Compound & Symmetry & System & Method & Remark & Result & expt. \\
\hline
Zr2SiN4 & I-42d & - & GGA-PBE & - & electron effective mass 0.66 m_e & - \\
SnPtHf & #216 & - & GGA-PBE & - & electron effective mass 0.76 m_e & - \\
InBAl2P4 & Pm & - & LDA & - & mean distance from the P site to its first shell of neighbours 2.248 Å & - \\
cesium hexabromostannate & #225 & lattice fixed to that of Cs2SnI6 & HSEsol & - & calculated band gap 2.79 eV & - \\
BiInAuNi3 & #156 & - & GGA-PBEsol & - & resistivity times mean free path, ρλ (along c) 21.33 10⁻¹⁶ Ω m² & - \\
Ga6PN5 & P31m & - & GGA-PBEsol & - & transverse speed of sound in a polycrystal 3.987 km/s; elastic Debye temperature 567.4 K & - \\
ScSbSeTe2 & - & two-dimensional structure & GGA-PBEsol & - & calculated band gap 0.38 eV & - \\
ordered In0.25Ga0.75N & #156 & - & revPBE & - & calculated smallest direct gap 0.784 eV & In0.25Ga0.75N (alloy, P63mc): band gap 2.55 eV (film, 105 nm, 295 K, optical transmission) \\
ordered W0.5Mo0.5O3 & #123 & - & r²SCAN & - & calculated smallest direct gap 0.492 eV & - \\
VGaCu4O8 & #119 & - & AM05 & - & calculated band gap 0.00 eV & - \\
InBP2 & P3m1 & - & SCAN & - & calculated band gap 0.00 eV & - \\
Ruddlesden–Popper Nb2SrLi2O7 & #139 & ε_biax = -2% in the (001) plane & PET-OMat-S (machine-learned potential) & - & energy relative to the unstrained cell 10.07 meV/atom; mean in-plane stress, positive in tension -6.608 GPa & - \\
Ca2OI2 & #65 & - & revPBE & doubtful & hole mass (harmonic mean over directions) 0.518 m_e & - \\
ordered Al0.75In0.25P & #215 & - & GFN1-xTB (tight binding) & - & volume 22.6 Å³/atom & - \\
MnLiSeTe & #8 & uniaxial [100] strain of -3% & PET-OMat-S (machine-learned potential) & doubtful: it relaxed to a cell whose proportions differ from the given one's by over 8% & energy relative to the unstrained cell 2.074 meV/atom; uniaxial stress, positive in tension -0.576 GPa & - \\
ordered In0.25Sc0.25Al0.5N & #166 & lattice fixed to that of YScAl2N4 & GGA-PBEsol & - & calculated smallest direct gap 2.382 eV & - \\